Computed values

[DFT-HSE06] CaMgPd, (100) film, about 14 Å thick: computed VBM–CBM gap = 0.0 eV
[DFT-HSE06] Ge2Ir2La (P4/nmm): computed VBM–CBM gap = 0.0 eV [experiment: band gap 0 eV (a metal, no gap)]